MgZnAsI (P3m1) / PET-MAD-S 1.6+D3(BJ) (machine-learned potential) / average volume per atom: 28.5 Å^3/atom
GaAl2B3N6 (P3m1) / GGA-PBEsol / bulk elastic modulus: 251 GPa
SnF2 (P4_12_12), ε = +1.6% along [100], all other strain components zero / GGA-PBE / theoretical min. direct gap: 3.883 eV
Ni7Ru (Fm-3m) / GGA-PBEsol / spin polarization around the Fermi energy: -44.51 % / G_VRH: 107.7 GPa / E_Hill: 280.5 GPa / C11: 324.8 GPa / C12: 192.3 GPa / C44: 149.2 GPa
Hf2SnSiO8 (I-4m2) / r²SCAN+D3(BJ)-ATM / theoretical min. direct gap: 4.227 eV
Be3Zn3S4Se2 (Cm), +1% uniaxial strain along [001], other dimensions held / HSE06@PBE / theoretical min. direct gap: 3.875 eV
spinel AlV2O4 (Fd-3m) / r2SCAN meta-GGA / average volume per atom: 10.2 Å^3/atom [experiment: volume 9.82 Å³/atom (diffraction)]
VOCl, two-dimensional crystal, isotropic in-plane strain of -1% / r2SCAN meta-GGA / mean nearest-neighbour distance: 2.094 Å / thickness between the outermost atoms: 5.290 Å / minimum first-shell coordination distance d_min of V: 1.957 Å / largest V–ligand distance in the first coordination shell: 2.370 Å